Computed values

We ran HSE06 hybrid DFT on TlMgVO4 (P63) and found that its computed band gap is 4.95 eV.

When SiB2O5 (P-6) is calculated with r2SCAN meta-GGA, the magnetic moment is 0.00 μB/atom.

We ran r²SCAN+rVV10 on Ba2AuN (P-3m1) and found that its density is 7.38 g/cm³, its energy above competing phases is 36 meV/atom and its cohesive energy is 3.95 eV/atom.

We ran r²SCAN+rVV10 on CsBiGeS4 (P21) and found that its formation energy is -0.79 eV/atom.

We ran r2SCAN meta-GGA on TlNbSe2 (P-6m2) and found that its bulk modulus is 61 GPa.

We ran r2SCAN meta-GGA on Cs2RbBiF6 (Fm-3m) and found that its magnetic moment is 0.00 μB/atom.

We ran r²SCAN+U on NaLiNi2O4 (C2/m) (remark: the crystal is unstable) and found that its energy to give off O2 is 1.88 eV per molecule.

We ran HSEsol on Cs2SiAs2 (Ibam) and found that its formation energy is -0.56 eV/atom.

When K2S2O7 (Imm2) is calculated with r2SCAN meta-GGA, the volume is 16.3 Å³/atom. When K2S2O7 (C2/c) is measured, the volume is 14.95 Å³/atom (diffraction).

We ran r2SCAN meta-GGA on CrAs2O7 (P-1) (element: Li) and found that its computed band gap once filled with Li is 0.00 eV.

We ran r²SCAN+U+rVV10 on Rb3NaMnCl6 (R-3m) and found that its volume is 30.9 Å³/atom.

When Sm3Tl5 (Cmcm) is calculated with r2SCAN meta-GGA, the density is 11.05 g/cm³, the energy above competing phases is -28 meV/atom and the states at Fermi level is 0.46 per eV per atom.

When Be3MnTe4 (I-42m) is calculated with HSE06 hybrid DFT, the volume is 24.7 Å³/atom.

When CoMn2Fe3O8 (Cm) is calculated with r2SCAN meta-GGA, the volume is 10.6 Å³/atom.

We ran r²SCAN+rVV10 on Pr2AlSb4 (P-4m2) and found that its formation energy is -0.85 eV/atom.

We ran DFT (PBE) on Lu2Fe3Co (R-3m) and found that its formation energy is -0.21 eV/atom.